Calculations on rhombohedral TiFeO3 in R3c with DFT (PBE) (remark: not the ground state) yield a ρ_calc of 4.798 g/cm^3, a mean nearest-neighbour (NN) spacing of 1.933 Å, a unit cell dimension a of 5.106 Å, a lattice parameter c of 13.95 Å and a ⟨d_NN⟩ (Fe site, 6-fold coordination) of 2.101 Å. When it is measured, the density is 4.9 g/cm³ (wangdaodeite (LiNbO3 type)) and a = 5.124, c = 13.747 Å (LiNbO3-type, hexagonal setting, synchrotron powder XRD).

Calculations on cubic SnOS in P2_13 ([110] axis strained uniaxially by +1%) with DFT (PBE) yield a ρ_calc of 5.647 g/cm^3, a mean nearest-neighbour (NN) spacing of 2.309 Å, a d_min(S–first shell) of 2.641 Å, a distance from sulfur to the furthest atom in its first coordination sphere of 3.315 Å and a mean strain normal to the load axis of -0.414 %. Experimentally, unstrained SnOS (phase not stated) has a density of 5.31 g/cm³ (experimental, not X-ray).

With DFT (PBEsol), we obtain for tetragonal gold (Au) in I4/mmm a ρ_calc of 18.75 g/cm^3, a mean nearest-neighbour (NN) spacing of 2.849 Å, a unit cell dimension a of 3.471 Å, a lattice parameter c of 2.895 Å and a ⟨d_NN⟩ (Au site, 14-fold coordination) of 3.034 Å. Experimentally, Au (Fm-3m) has a density of 19.32 g/cm³ (cast).

Calculations on cubic W3Mn in Pm-3n with DFT (PBEsol) (remark: doubtful) yield a ρ_calc of 17.33 g/cm^3, a mean nearest-neighbour (NN) spacing of 2.512 Å, a unit cell dimension a of 4.880 Å and a ⟨d_NN⟩ (Mn site, 12-fold coordination) of 2.728 Å.

With DFT (PBEsol), we obtain for tetragonal PbFe2SnO6 in P4/mmm a ρ_calc of 8.096 g/cm^3, a mean nearest-neighbour (NN) spacing of 2.046 Å, a unit cell dimension a of 3.798 Å, a lattice parameter c of 7.588 Å and a ⟨d_NN⟩ (Fe site, 6-fold coordination) of 1.899 Å.

With DFT (PBEsol), we obtain for orthorhombic Nb2WCrN4 in Pmm2 a ρ_calc of 10.03 g/cm^3 and a mean nearest-neighbour (NN) spacing of 2.147 Å.

Calculations on orthorhombic CsNSe in Amm2 with DFT (r2SCAN) yield a ρ_calc of 4.419 g/cm^3, a mean nearest-neighbour (NN) spacing of 2.173 Å, a unit cell dimension a of 3.769 Å, a lattice constant b of 6.134 Å, a lattice parameter c of 7.344 Å and an average Se-site bond length (first coordination sphere) of 1.709 Å.

With DFT (PBEsol), we obtain for triclinic ordered K0.5Na0.5GaO2 in P-1 a ρ_calc of 4.849 g/cm^3, a mean nearest-neighbour (NN) spacing of 2.126 Å, a unit cell dimension a of 6.069 Å, a lattice constant b of 7.337 Å and a lattice parameter c of 7.350 Å.